Calculated properties

Crystal, Space group, System, Functional, Remark, Result, experiment
o-P2O5, -, -, HSE06@PBE, -, theoretical widest gap near the Fermi level 7.602 eV; theoretical gap between filled and empty levels 7.602 eV, P2O5 (amorphous): optical gap = 8.6 eV (UV absorption edge)
AgInBi, Imm2, -, PBEsol, -, volume 24 Å³ per atom, -
SnF2, Fm-3m, "(1 1 1) face, thickness t = 6.7 Å", PBEsol, -, theoretical band gap 3.8 eV, -
TiSnGe4Si2O16, Pmm2, -, PBEsol+U, doubtful: it includes the strain energy of another functional's geometry, energy of mixing from SnGe2SiO8 and TiGe2SiO8 in the Pmmn structure 3.195 meV/atom, -
In6Se5S, Cm, "nanosheet, 1-layer slab", PBE+D3, -, theoretical smallest direct gap 1.707 eV, -
LaB2O4Cl, P-1, -, PBEsol+D3, -, volume 13 Å³ per atom, volume = 13.53 Å³/atom (diffraction)
3C-SiC, F-43m, "(110) surface, 9.2 Å film, hydrogen-capped", HSE06@PBE, -, ionization energy 5.7 eV, -
wurtzite CdSe, P63mc, "(10-10) surface, 11.2 Å film", PBE, -, electron affinity 4.5 eV, CdSe (P63mc): electron affinity = 4.95 eV (approximate value)
Ni2SiGe, Pmc21, "(0 1 0) face, thickness t = 17.2 Å", PBE, -, density of states within about 0.2 eV of the Fermi level 0.439 states/eV per atom, -
MgMnMo2N4, P-3m1, -, HSE03, -, magnetic moment 0.6 μB per atom, -
InGaNAs, P3m1, "(11-20) face, thickness t = 5.6 Å", PBEsol, -, theoretical band gap 0.5 eV, -
ZnZrF6, Fm-3m, -, r²SCAN, -, lattice constant a 8.054 Å, -